Simulation summary

Task: estimate the SCAN result for rhombohedral Al4C3 (space group R-3m) (-2% biaxial strain in the (10-10) plane).
Answer: calculated E_gap 1.39 eV
Experiment gives unstrained Al4C3 (R-3m) a band gap of 2.3 eV (single crystal, optical absorption).

Task: estimate the r2SCAN+D3(BJ) result for CsBrF2 (space group R-3m) (-1.5% biaxial strain in the (0001) plane).
Answer: calculated E_gap 3.52 eV

Task: estimate the rSCAN result for MgHf2C (space group R3m).
Answer: calculated E_gap 0.00 eV

Q: What does HSE06 give for ZrGeO4 (space group Cmmm, #65)?
A: The calculated E_gap is 3.07 eV.

Q: What does HSE06 give for wurtzite CdSe (space group P63mc, #186) (sheared by +1.12% between the [1-100] and [0001] axes)?
A: The calculated E_gap is 1.57 eV.
Experiment gives unstrained CdSe (P63mc) a band gap of 1.74 eV (300 K).

Task: estimate the r²SCAN result for Al7P2As3Bi2 (space group R3m, #160) (remark: doubtful: the gap is so narrow that the bands may be crossed or inverted).
Answer: calculated E_gap 0.13 eV

Task: estimate the HLE16 result for HfSnO4 (space group I41/amd, #141).
Answer: calculated E_gap 3.33 eV

Q: What does mTASK give for B2CTe (space group I-42d, #122)?
A: The calculated E_gap is 0.68 eV.

Task: estimate the HSE12 result for MoN (space group Pnma, #62).
Answer: calculated E_gap 0.00 eV
When MoN (P63mc) is measured, the band gap is 0 eV (a metal, no gap).

Q: What does DD-RSH-CAM give for MgHgO2 (space group R-3m)?
A: The calculated E_gap is 4.26 eV.

Task: estimate the HSE06 result for CuHg2InSe4 (space group I-4, #82).
Answer: calculated E_gap 0.29 eV

Q: What does HSE06 give for YCuOSe (space group P4/nmm)?
A: The calculated E_gap is 2.61 eV.
Experimentally, it has an optical gap of 2.58 eV (tetragonal, powder, direct, diffuse reflection).

Task: estimate the LDA result for Hf3NiIr2Cu3Al3 (space group Imm2).
Answer: calculated E_gap 0.00 eV

Q: What does HISS give for BeCu2SnTe4 (space group I-4) (-2.4% uniaxial strain along [100])?
A: The calculated E_gap is 1.16 eV.

Q: What does MGGAC give for Cd4Zn2S3Se3 (space group P3m1, #156)?
A: The calculated E_gap is 1.85 eV.

Q: What does LDA give for BeCd2ZnTe4 (space group R3m, #160) (+3% (0001) biaxial strain, out-of-plane dimension fixed)?
A: The calculated E_gap is 0.67 eV.